LaMnSi2 (Cmcm): theory against experiment

Volume
- calculated, SevenNet-0 (machine-learned potential): 18.58 Å³/atom
- calculated, SOGGA: 17.76 Å³/atom
- calculated, revTPSS: 18.1 Å³/atom
- calculated, MACE-MPA-0 (machine-learned potential): 19.05 Å³/atom
- calculated, PBE: 18.55 Å³/atom
- calculated, SevenNet-l3i5 (machine-learned potential): 18.57 Å³/atom
- calculated, PBEsol: 17.95 Å³/atom
- calculated, r2SCAN: 19.63 Å³/atom
- calculated, PET-OMat-S (machine-learned potential): 18.56 Å³/atom
- calculated, HSE06: 20.06 Å³/atom
- calculated, HSE12s: 20.47 Å³/atom
- expt.: 18.86 Å³/atom (293 K, diffraction)

Net moment
- calculated, BLYP: 0.448 μB/atom
- calculated, HSE06: 0.985 μB/atom
- calculated, PBE: 0.472 μB/atom
- calculated, LDA: 0.419 μB/atom
- calculated, LAK: 0.829 μB/atom
- calculated, RPBE: 0.471 μB/atom
- calculated, r2SCAN+rVV10: 0.504 μB/atom
- calculated, HSE12s: 1.029 μB/atom
- calculated, SCAN: 0.505 μB/atom
- calculated, SOGGA: 0.463 μB/atom
- calculated, PBEsol+SOC: 0.458 μB/atom
- calculated, r2SCAN: 0 μB/atom
- calculated, PBEsol: 0.457 μB/atom
- calculated, AM05: 0.45 μB/atom
- expt.: 0.45 μB (saturation moment per atom, powder, 4.2 K, magnetisation extrapolated to infinite field)